We ran hybrid DFT (HSE06) on MoSi3C4 (space group Pmm2) (Pm order) (remark: doubtful: it includes the strain energy of another functional's geometry) and found that its ΔE vs. Pmm2 order is 0.008 meV/atom.

When In2Al6Sb5As3 (space group #156) is calculated with hybrid DFT (HSE06), the computed E_g is 0.34 eV.

We ran DFT-LDA on Sn3P4 (space group #215) and found that its m_e* is 0.28 m_0.

When NpS (space group Fm-3m) is calculated with DFT-LDA, the magnetization M is 1.83 μB/atom.

We ran DFT (PBEsol) on Pd2NiSi4 (space group #166) and found that its average volume per atom is 14.6 Å3/atom.

We ran DFT (r2SCAN) on AgRh7 (space group #166) and found that its computed E_g is 0.00 eV.

We ran DFT (PBEsol) on wolframite-type GaNbO4 and found that its modulus of rigidity (Hill average) is 78.88 GPa, its Young's modulus (Voigt–Reuss–Hill average) is 209.6 GPa, its VRH Poisson's ratio is 0.329, its longitudinal wave velocity of the polycrystalline aggregate is 7.229 km/s and its isotropic aggregate V_S is 3.651 km/s.

When Ir2CoPtSi2 (space group #156) is calculated with DFT (r2SCAN), the computed E_g is 0.00 eV.

We ran hybrid DFT (HSE06) on Ta3Nb3W4Mo4 (space group #38) (ordered Amm2 structure with 33% unlike-atom pairs) (remark: doubtful: it includes the strain energy of another functional's geometry) and found that its ΔE_f is -0.06 eV atom⁻¹.

We ran DFT (r2SCAN) on TaSn (space group #194) (remark: doubtful) and found that its mean magnitude of the group velocity on the Fermi surface is 3.045 10⁵ m/s.

We ran DFT (PBEsol) on CsAgCdS2 (space group #13) (remark: doubtful: it relaxed to a cell whose proportions differ from the given one's by over 8%) and found that its computed E_g is 1.93 eV. Experiment gives CsAgCdS2 (alloy, I4/mmm) a band gap of 2.42 eV (diffuse reflectance).

We ran DFT (r2SCAN) on Ni8Si (space group #139) and found that its ΔE_f is -0.17 eV atom⁻¹.

We ran DFT (PBEsol) on LaTaN2O (space group Fmmm) (started as Fmmm) and found that its ΔE_f is -2.08 eV atom⁻¹.

When Fe6PtPdNi2 (space group #99) is calculated with HISS, the computed E_g is 0.00 eV.

We ran hybrid DFT (HSE06) on Ba2Sc2O5 (space group #123) and found that its computed E_g is 2.99 eV.

We ran SevenNet-0 (machine-learned potential) on MnP-type PdGe (space group Pnma) (-2.4% biaxial strain in the (001) plane) and found that its average volume per atom is 16.4 Å3/atom. When unstrained PdGe (Pnma) is measured, the volume is 15.75 Å³/atom (diffraction).